SevenNet-l3i5 (machine-learned potential) gives the (0001) surface of Sc2O3 (space group R-3c) (4.7 Å film) an E_surf of 1.3 J/m^2.
PET-OMAD-S (machine-learned potential) predicts that orthorhombic PdSn4(110) surface (space group Ccce) (5.6 Å film) has an E_surf of 0.6 J/m^2.
MEAM (force field) gives rhombohedral CoCu3 (space group R-3m) a volume per atom of 12 Å³ per atom.
r2SCAN predicts that AgGaTe2 (space group I-42d) has an elastic stiffness c44 of 24.75 GPa, a Poisson's ratio (Voigt–Reuss–Hill average) of 0.328, a longitudinal sound velocity vl (polycrystalline) of 3.472 km s⁻¹, a transverse acoustic velocity vT in polycrystalline form of 1.759 km s⁻¹ and a Debye temperature ΘD from the average sound velocity of 187.5 K. Experiment gives it a longitudinal speed of sound of 2.99 km/s and a Debye temperature of 212 K (chalcopyrite).